Computed values

| Formula | Space group | System | experimental value | Theory | Result |
|---|---|---|---|---|---|
| C3 Nb1 Ta1 Ti1 | Imm2, No. 44 | - | - | PBEsol | lattice constant a 3.113 Å; lattice constant b 4.398 Å; lattice constant c 9.332 Å; density 9.298 g/cm³; mean distance to the nearest neighbour 2.184 Å; shortest distance between two atoms 2.177 Å |
| Al8 Co1 Cu1 Ru2 | P4/mmm, No. 123 | Pd_Ru center (next to 8 Al and 2 Co), 1-in-8 replacement | - | PBE | lattice constant a 6.018 Å; lattice constant c 5.465 Å; mean distance from the doped site to its 10 nearest neighbours 2.566 Å; change in volume per atom 0.199 % |
| ordered Sb2Se1.5Te1.5 | Pm, No. 6 | - | - | PBE+D3(BJ) | lattice constant a 11.66 Å; lattice constant b 4.104 Å; lattice constant c 12.21 Å; density 6.289 g/cm³; mean distance to the nearest neighbour 2.774 Å; β of the conventional cell 90.16 ° |
| D1a WNi4 | - | - | a = 5.73, c = 3.533 Å (β, D1a MoNi4-type) | PBEsol | lattice constant a 5.667 Å; lattice constant c 3.510 Å; density 12.33 g/cm³; mean distance to the nearest neighbour 2.503 Å; shortest distance between two atoms 2.501 Å |
| I1 In1 Te1 | P21/c, No. 14 | - | a = 8.076, b = 7.731, c = 8.407 Å (on the paper's own axes), density 5.07 g/cm³ (monoclinic, experimental density, not X-ray) | r²SCAN+D3(BJ) | lattice constant a 7.693 Å; lattice constant b 8.124 Å; lattice constant c 7.718 Å; density 5.600 g/cm³; mean distance to the nearest neighbour 2.893 Å; β of the conventional cell 114.8 ° |
| ordered W0.5Mo0.5O3 | P4/nmm, No. 129 | N_O center (next to 1 W), 1-in-24 replacement | - | PBEsol | lattice constant a 5.299 Å; lattice constant c 7.963 Å; mean distance from the doped site to its nearest neighbour 1.791 Å; change in volume per atom 0.249 % |
| boron nitride | - | C_N center in a sheet, 1-in-16 replacement | - | PBE | lattice constant a 2.525 Å; height between the outermost atoms 0.000 Å; mean distance from the doped site to its 3 nearest neighbours 1.514 Å; change in area per atom 0.980 % |
| LuY2Ni3Sb3 | P3m1 | - | - | PBE | lattice constant a 4.477 Å; lattice constant c 10.96 Å; density 7.802 g/cm³; mean distance to the nearest neighbour 2.720 Å; shortest distance between two atoms 2.677 Å |
| Al1 Ga5 N6 | P3m1, No. 156 | - | - | PBE | lattice constant a 3.203 Å; lattice constant c 15.63 Å |
| Cd2InVAs4 | I-4 | Au substituting for Cd (site 2 of 2), 1 in 8 | - | PBE | lattice constant a 6.056 Å; lattice constant c 11.77 Å; mean distance from the doped site to its 4 nearest neighbours 2.580 Å; change in volume per atom -0.943 % |
| ordered Ge0.4Si0.6 | Cm, No. 8 | Mg_Si center (next to 1 Ge and 3 Si), 1-in-18 replacement | - | PBEsol | lattice constant a 6.795 Å; lattice constant b 19.71 Å; lattice constant c 3.944 Å; mean distance from the doped site to its 4 nearest neighbours 2.559 Å; change in volume per atom 1.790 % |
| molybdenum | - | Re_Mo center, 12.5% Re-doped | - | PBE | lattice constant a 3.155 Å; mean distance from the doped site to its 8 nearest neighbours 2.733 Å; change in volume per atom -0.692 % |